First-principles data

crystal  symmetry  system  method  remark  computed energy band gap [eV]  experiment
cubic indium monotelluride (InTe)  #225  -  LAK  -  0.00  InTe (I4/mcm): band gap = 0.22 eV (polycrystal, optical absorption)
NaLi2AsBr6  R-3  -  HSE06 hybrid DFT  -  3.91  -
monoclinic lead metavanadate (PbV$_{2}$O$_{6}$)  #12  -  LDA+U  doubtful: it relaxed to a cell whose proportions differ from the given one's by over 8%  1.69  PbV2O6 (Pnma): band gap = 2.6 eV
cubic In$_{4}$AsN$_{3}$  #221  -  r2SCAN meta-GGA  -  0.00  -
Ba2AgAs  Fm-3m  on the lattice of Sr2AgAs  HSE06 hybrid DFT  -  0.44  -
MgZn3Se2Te2  P3m1  -3.6% biaxial strain in the (0001) plane, other dimensions held  PBEsol0  -  2.28  -
trigonal silver zirconium fluoride Ag$_{2}$ZrF$_{6}$  #162  -  QSGW  -  7.30  -
monoclinic AlGa$_{2}$AsS$_{3}$  #8  -  MGGAC  -  1.90  -
Al8P4As3Sb  P3m1  -  r2SCAN meta-GGA  -  0.66  -
AlInGaBSb4  Pm  -  HSE06 hybrid DFT  -  0.34  -
tetragonal OsGa$_{2}$ intermetallic  #139  on the lattice of OsAl2  r2SCAN meta-GGA  doubtful: the gap is so narrow that the bands may be crossed or inverted  0.11  -
rhombohedral GaCdSbS  #160  -  HSE12  -  1.19  -
Pt8NiAu  P4/m  -  HISS  -  0.00  -
monoclinic potassium calcium titanium sulfide K$_{2}$CaTiS$_{4}$  #10  -  GW (G₀W₀@HSE06)  -  2.06  -
monoclinic lanthanum silver fluoride La$_{2}$AgF$_{8}$  #12  -  HSE12  -  0.00  -
rhombohedral silver strontium cadmium chloride Ag$_{2}$SrCdCl$_{6}$  #146  -  evGW0@r²SCAN  -  4.71  -
tetragonal Mo$_{2}$CuAl intermetallic  #139  on the lattice of V2CuAl  AM05  -  0.00  -
AgCuF6  R-3  +2.4% biaxial strain in the (11-20) plane, other dimensions held  HSE06 hybrid DFT  doubtful: two programs disagree under PBEsol  2.33  -
TiAl3-type Pd$_{3}$V  -  -2% biaxial strain in the (001) plane  HSE06 hybrid DFT  -  0.00  -
tetragonal beryllium tin phosphide BeSnP$_{2}$  #122  -  SCAN+rVV10  -  1.12  -
CsBiIn2Br6  R3  -  r2SCAN meta-GGA  -  2.24  -
rhombohedral Y$_{2}$IrNi$_{3}$ intermetallic  #166  -  HISS+SOC  -  0.00  -
monoclinic AlIn$_{3}$P$_{2}$Sb$_{2}$  #8  -  HSE06 hybrid DFT  -  0.81  -
orthorhombic BaCaCuAg intermetallic  #38  -  DFT (PBEsol)  -  0.00  -
tetragonal magnesium cadmium fluoride MgCdF$_{4}$  #109  -  TPSSh  -  5.50  -
orthorhombic ZnHgSeTe  #24  at 8 GPa  PBE0-1/3  -  2.33  -
GaAl2BAs4  P3m1  -  optB88-vdW  doubtful: the gap is so narrow that the bands may be crossed or inverted  0.11  -
rutile hafnia  -  at 2.5 GPa  DFT (PBEsol)  -  3.93  HfO2 (phase not stated) at ambient pressure: band gap = 5.9 eV
cubic CuAl$_{7}$ intermetallic  #225  -  HSE06 hybrid DFT  -  0.00  -
monoclinic Zn$_{5}$CdSSe$_{5}$  #8  +2.4% shear strain between [001] and [010]  DD-r²SCANH  -  2.80  -
tetragonal CuLi$_{4}$KO$_{2}$Se  #123  -  DFT (PBEsol)  -  1.67  -
orthorhombic lanthanum zirconium scandium germanide La$_{2}$ZrScGe$_{2}$  #71  at 2 GPa  vdW-DF2  -  0.00  -